Simulation summary

| Crystal | Space group | measured | Functional | Result |
|---|---|---|---|---|
| Na3(CO3)2 | Pnnm | - | r2SCAN | EFG V_zz (C) 3.18 ×10²¹ V/m²; (V_xx − V_yy)/V_zz at the C site 0.03 |
| AcCuUS5 | C2/c | - | r2SCAN+rVV10 | electron occupation of the 5f subshell per uranium atom 2.8; mean energy of the filled uranium 5f states measured from the valence band edge -1.59 eV; electron occupation of the 3p subshell per sulfur atom 4.4; mean energy of the filled sulfur 3p states measured from the valence band edge -2.61 eV |
| Sr2RhZrO6 | Fm-3m | - | r2SCAN | plasma energy ħω_p 2.05 eV; v_F,rms 2.60 ×10⁵ m/s; bulk resistivity × electron mean free path 31.2 ×10⁻¹⁶ Ω m²; spin polarization P of the electric current -100 % |
| β-Cu5O2(SeO3)2Cl2 | - | volume 14.04 Å³/atom (diffraction) | r2SCAN | cell volume per atom 13.7 Å³/atom |